Calculations on Cd2ZnSe2S (space group Cmc21) with HSEsol yield a computed band gap of 1.92 eV.
Calculations on SnPbTe2 (space group R-3m) with HSE06 yield a computed band gap of 0.66 eV.
Calculations on PdBa2F6 (space group Cmce) with HSE06 yield a computed band gap of 4.12 eV.
With HSE06+D3, we obtain for SiS2-type beryllium bromide a computed band gap of 6.54 eV.
With HSE06, we obtain for Ir7SnCuBi4Se11 (space group R3) a computed band gap of 1.01 eV.
With HSE06, we obtain for Ta4K3RbO12 (space group Im-3m) a computed band gap of 3.66 eV.
Calculations on Au5Gd3O12 (space group P-1) with HSE06 yield a computed band gap of 2.94 eV.
With HSEsol, we obtain for AlAsTe3 (space group C2/m) a computed band gap of 0.55 eV.
Calculations on NbTlSe3 (space group Cmc21) with r2SCAN+rVV10 yield a computed band gap of 0.00 eV.
With HSE06, we obtain for silicon dioxide (SiO2) (space group Ibam) a computed band gap of 7.70 eV. Experiment gives SiO2 (phase not stated) a band gap of 8.6 eV (bulk).
Calculations on aluminum antimonide (AlSb) (space group Pa-3) with HSE06 yield a computed band gap of 0.50 eV. Measurements on AlSb (zincblende, F-43m) find a band gap of 1.6 eV (0 K).
Calculations on ordered In0.2Ga0.8N (space group I-4) with HSE06 yield a computed band gap of 2.35 eV. Measurements on In0.2Ga0.8N (alloy, P63mc) find a band gap of 2.66 eV (film, 45 nm, band-edge photoluminescence peak).
Calculations on W2Hf2BaK3O12 (space group P-4m2) with r2SCAN yield a computed band gap of 0.00 eV.
Calculations on TaInTl2Se4 (space group I-42m) with HSE06 yield a computed band gap of 2.26 eV.
Calculations on InNaSeS (space group R3m) with DD-r2SCANH with spin-orbit coupling yield a computed band gap of 2.47 eV.
Calculations on TiO2 (space group C2/m) with B3LYP yield a computed band gap of 4.51 eV. Experimentally, TiO2 (phase not stated) has a band gap of 3.22 eV.
With GW (G0W0@r2SCAN), we obtain for alpha-lithium aluminum oxide a computed band gap of 10.10 eV.
With GW (G0W0@r2SCAN), we obtain for Be2PN3 (space group Cmc21) a computed band gap of 7.19 eV.
With HSE06, we obtain for Al6Yb2SrBa6O18 (space group R-3m) a computed band gap of 1.87 eV.
With HSE06, we obtain for Sn4AlGaNa2 (space group P21) a computed band gap of 0.81 eV.
Calculations on La2Pb4O7 (space group P-1) with HSE06 yield a computed band gap of 3.41 eV.
Calculations on Sc3Cu2AgSe6 (space group P2/m) with HSE06 yield a computed band gap of 1.52 eV.
Calculations on VTaCu2Ag2Cs2Te8 (space group P1) with DD-r2SCANH with spin-orbit coupling yield a computed band gap of 1.57 eV.
Calculations on PaNa3O4 (space group P2/c) with HSE06 yield a computed band gap of 5.19 eV.